Q: What does hybrid DFT (HSE06) give for orthorhombic TlAgSe (Pnma)?
A: The calculated least direct gap is 1.20 eV.

Q: What does DFT (r2SCAN) give for tetragonal Cs3BeI4Br (I4/mcm)?
A: The calculated least direct gap is 4.85 eV.

Q: What does hybrid DFT (HSE06) give for tetragonal K2HfCl6 (I4/m)?
A: The calculated least direct gap is 5.55 eV.

Q: What does hybrid DFT (HSE06) give for tetragonal HgZnSe2 (I-42d)?
A: The calculated least direct gap is 1.00 eV.

Task: estimate the hybrid DFT (HSE06) result for rhombohedral BaGa2As2O7 (R-3).
Answer: calculated least direct gap 5.59 eV

Task: estimate the hybrid DFT (HSE06) result for tetragonal BeCN2 (I-4m2).
Answer: calculated least direct gap 5.61 eV, density 2.15 g/cm³ and energy above competing phases 90 meV/atom

Q: What does hybrid DFT (HSE06) give for rhombohedral NaAlS2 (R-3m)?
A: The calculated least direct gap is 4.10 eV, the density is 2.65 g/cm³ and the energy above competing phases is 43 meV/atom.

Task: estimate the DFT (r2SCAN) result for half-Heusler ZrIrAs.
Answer: calculated least direct gap 0.66 eV

Q: What does hybrid DFT (HSE06) give for monoclinic LuIn2F9 (C2/c)?
A: The calculated least direct gap is 7.47 eV.

Task: estimate the hybrid DFT (HSE06) result for cubic Tl3TaS4 (I-43m).
Answer: calculated least direct gap 3.42 eV and density 6.45 g/cm³
Experimentally, it has an optical gap of 2.6 eV (optical transmittance edge).

Task: estimate the hybrid DFT (HSE06) result for rhombohedral Ba2LuBiO6 (R-3).
Answer: calculated least direct gap 3.75 eV, density 8.13 g/cm³ and energy above competing phases -90 meV/atom

Q: What does r²SCAN+rVV10 give for monoclinic Pd2HgP2S2 (P21/c)?
A: The calculated least direct gap is 1.11 eV.

Task: estimate the hybrid DFT (HSE06) result for monoclinic BiTaO4 (C2/c).
Answer: calculated least direct gap 4.18 eV
In experiments on BiTaO4 (P-1), the band gap is 3.06 eV (powder, UV-vis diffuse reflectance).

Q: What does DFT (r2SCAN) give for BN (P63/mmc)?
A: The calculated least direct gap is 5.31 eV.
As measured, BN (hexagonal (layered), P63/mmc) has a smallest direct gap of 6.42 eV (film, 300 K, photocurrent excitation spectroscopy).

Task: estimate the hybrid DFT (HSE06) result for rhombohedral NaHoS2 (R-3m) (remark: 4f levels left out).
Answer: calculated least direct gap 4.04 eV

Task: estimate the r²SCAN+U result for rhombohedral CdNiF6 (R-3).
Answer: calculated least direct gap 2.59 eV